Relaxed structures from a DFT study of interstitial C in Bi2Se3 (R-3m)

They can include metastable forms and reference structures, such as a clean host or a free molecule. Learned potentials proposed many of the starting structures, and made any amorphous part.

A periodic cell (Bi20CSe30, charge +2), relaxed in r2SCAN+rVV10 with forces of up to 0.34 eV/Å left:
51
Lattice="-10.3616 3.5894 0 -4.1447 -4.7858 -9.76 -6.217 -5.9823 9.76" pbc="T T T"
Se -14.509 -1.238 -9.66
Bi -12.427 -2.496 -7.774
Bi -8.299 -2.432 -7.743
Se -14.5 -3.632 -6.195
Se -10.36 -3.625 -6.184
Se -6.192 -3.609 -6.208
Se -12.432 -0.083 -6.24
Se -16.602 -4.854 -3.46
Se -8.306 -4.842 -3.484
Se -12.45 -4.834 -3.441
Se -6.193 -1.257 -3.41
Se -14.511 -1.201 -3.407
Se -10.375 -1.199 -3.418
C -2.101 -1.221 -2.73
Bi -18.663 -6.021 -1.88
Bi -14.531 -6.023 -1.911
Bi -10.371 -6.022 -1.91
Bi -6.246 -6.028 -1.936
Bi -8.316 -2.453 -1.933
Bi -12.442 -2.427 -1.905
Bi -4.201 -2.444 -1.729
Bi -10.308 1.126 -1.73
Se -12.439 -7.257 0.03
Se -8.279 -7.202 0.047
Se -6.175 -3.605 0.009
Se -8.352 -0.037 0.021
Se -16.576 -7.233 0.066
Se -14.518 -3.634 0.057
Se -10.35 -3.642 0.05
Se -12.452 -0.05 0.086
Se -4.175 -0.047 0.086
Bi -16.575 -4.853 1.918
Bi -12.512 -4.755 1.938
Bi -10.356 -8.438 1.97
Bi -8.317 -4.839 1.952
Bi -10.368 -1.258 2.023
Bi -14.468 -1.2 1.976
Bi -2.054 -1.226 2.026
Bi -6.182 -1.248 2.073
Se -14.503 -5.998 3.518
Se -10.392 -5.973 3.498
Se -6.172 -6.013 3.494
Se -8.298 -2.442 3.539
Se -12.459 -2.448 3.556
Se -4.151 -2.429 3.583
Se -8.284 -7.174 5.308
Se -10.345 -3.671 6.342
Se -14.552 -3.654 6.368
Se -6.268 -3.681 6.361
Bi -12.419 -4.826 7.867
Bi -8.311 -4.773 8.035

A periodic cell (Bi20CSe30, charge -1, net moment 1 μB), relaxed in HSE06 with forces of up to 0.14 eV/Å left:
51
Lattice="-10.3616 3.5894 0 -4.1447 -4.7858 -9.76 -6.217 -5.9823 9.76" pbc="T T T"
Bi -12.507 -2.266 -7.969
Bi -8.245 -2.42 -7.88
Se -14.515 -3.557 -6.375
Se -6.174 -3.641 -6.387
Se -10.375 -3.501 -6.387
Se -11.968 0.22 -5.449
Se -16.599 -4.782 -3.511
Se -12.423 -4.783 -3.497
Se -8.277 -4.804 -3.501
Se -14.478 -1.207 -3.491
Se -6.193 -1.233 -3.482
Se -10.302 -1.302 -3.419
Bi -18.616 -5.973 -1.987
Bi -10.34 -5.98 -1.972
Bi -6.213 -5.997 -1.968
Bi -14.49 -5.983 -1.943
Bi -12.455 -2.437 -1.909
Bi -8.248 -2.429 -1.892
Bi -4.147 -2.405 -1.944
Bi -10.34 1.156 -1.927
Se -16.529 -7.197 -0.09
Se -8.254 -7.152 -0.076
Se -12.482 -7.123 -0.099
Se -10.35 -3.588 -0.052
Se -8.279 -0.042 -0.093
Se -4.154 -0.008 -0.062
Se -14.53 -3.645 -0.009
Se -6.169 -3.597 -0.018
Se -12.413 -0.032 -0.047
Bi -10.283 -8.522 1.79
Bi -12.417 -4.874 1.9
Bi -8.276 -4.799 1.885
Bi -14.521 -1.245 1.871
Bi -10.371 -1.194 1.872
Bi -6.229 -1.154 1.893
Bi -2.102 -1.246 1.881
Bi -16.77 -4.943 2.02
C -18.795 -6.063 2.564
Se -14.384 -6.093 3.424
Se -10.278 -6.08 3.378
Se -6.228 -5.907 3.394
Se -12.412 -2.417 3.412
Se -8.287 -2.366 3.394
Se -4.17 -2.393 3.39
Se -8.285 -7.113 6.34
Se -14.516 -3.612 6.26
Se -10.371 -3.608 6.251
Se -6.21 -3.591 6.27
Bi -12.424 -4.798 7.786
Bi -8.316 -4.721 7.805
Se -16.609 -2.439 9.648

A periodic cell (Bi20CSe30, charge +4), relaxed in DD-RSH-CAM:
51
Lattice="-10.3616 3.5894 0 -4.1447 -4.7858 -9.76 -6.217 -5.9823 9.76" pbc="T T T"
Bi -12.329 -2.363 -7.793
Bi -8.235 -2.365 -7.797
Se -14.456 -3.594 -6.352
Se -6.193 -3.599 -6.259
Se -10.329 -3.538 -6.259
Se -12.385 -0.011 -6.268
Se -10.353 -1.231 -3.56
Se -16.567 -4.763 -3.485
Se -12.446 -4.772 -3.485
Se -8.315 -4.816 -3.533
Se -14.516 -1.184 -3.502
Se -6.244 -1.236 -3.514
Bi -6.236 -5.96 -1.976
Bi -10.364 -5.934 -1.958
Bi -12.437 -2.384 -1.974
Bi -8.368 -2.42 -2.05
Bi -4.181 -2.385 -2.022
Bi -10.399 1.16 -1.998
Bi -18.569 -6.021 -1.938
Bi -14.514 -5.798 -1.859
Se -10.353 -3.595 -0.051
Se -8.219 0.03 -0.118
Se -16.544 -7.202 -0.042
Se -8.271 -7.158 0.014
Se -14.485 -3.607 -0.036
Se -12.422 -0.017 0.01
Se -12.432 -7.126 0.058
Se -6.16 -3.621 0.098
Se -4.234 -0.038 0.092
Bi -10.361 -1.06 1.679
Bi -12.375 -4.952 1.841
Bi -8.381 -4.982 1.84
Bi -14.703 -1.067 1.838
Bi -6.041 -1.023 1.848
Bi -16.547 -4.825 1.913
Bi -10.338 -8.471 1.958
Bi -2.036 -1.193 1.961
Se -6.26 -5.977 3.398
Se -10.364 -6.105 3.455
Se -14.447 -5.967 3.462
Se -4.167 -2.355 3.453
Se -8.675 -2.499 3.714
Se -11.926 -2.367 3.714
C -10.309 -2.83 4.481
Se -8.282 -7.171 6.241
Se -14.546 -3.603 6.239
Se -10.332 -3.554 6.189
Se -6.171 -3.641 6.296
Bi -8.048 -4.868 7.822
Bi -12.611 -4.829 7.798
Se -6.257 -6 9.66

A periodic cell (Bi20CSe30, charge +3, atomic moments summing to 0.6 μB), relaxed in r2SCAN+rVV10:
51
Lattice="-10.3616 3.5894 0 -4.1447 -4.7858 -9.76 -6.217 -5.9823 9.76" pbc="T T T"
Se -4.15 -4.782 -9.721
Bi -12.421 -2.521 -7.853
Bi -8.409 -2.54 -7.817
Se -10.407 -3.706 -6.253
Se -6.279 -3.597 -6.282
Se -14.494 -3.567 -6.247
Se -12.036 -0.112 -6.08
C -10.384 -0.389 -5.208
Se -16.607 -4.866 -3.523
Se -12.495 -4.848 -3.487
Se -8.319 -4.833 -3.499
Se -6.203 -1.275 -3.479
Se -14.577 -1.236 -3.485
Se -10.385 -1.132 -3.472
Bi -14.611 -6.05 -2.004
Bi -10.419 -6.004 -1.988
Bi -6.285 -6.037 -1.968
Bi -18.691 -6.008 -1.929
Bi -12.631 -2.461 -1.931
Bi -8.104 -2.471 -1.918
Bi -4.098 -2.417 -1.896
Bi -10.38 1.322 -1.824
Se -14.484 -3.609 -0.061
Se -6.289 -3.631 -0.06
Se -16.592 -7.22 -0.025
Se -8.326 -7.207 0.038
Se -12.444 -0.045 0.005
Se -8.316 -0.033 0.021
Se -4.161 -0.025 0.017
Se -12.405 -7.226 0.133
Se -10.474 -3.642 0.117
Bi -16.62 -4.699 1.729
Bi -10.568 -8.273 1.882
Bi -12.297 -4.654 1.88
Bi -2.083 -1.225 1.947
Bi -8.283 -4.802 1.992
Bi -6.225 -1.279 1.958
Bi -14.447 -1.192 1.987
Bi -10.329 -1.165 1.979
Se -6.209 -6.026 3.452
Se -10.406 -5.949 3.505
Se -12.423 -2.359 3.522
Se -8.292 -2.405 3.527
Se -4.143 -2.42 3.519
Se -14.937 -6.127 3.725
Se -8.303 -7.183 6.295
Se -10.402 -3.662 6.257
Se -14.54 -3.612 6.308
Se -6.255 -3.617 6.282
Bi -12.461 -4.801 7.839
Bi -8.327 -4.81 7.826
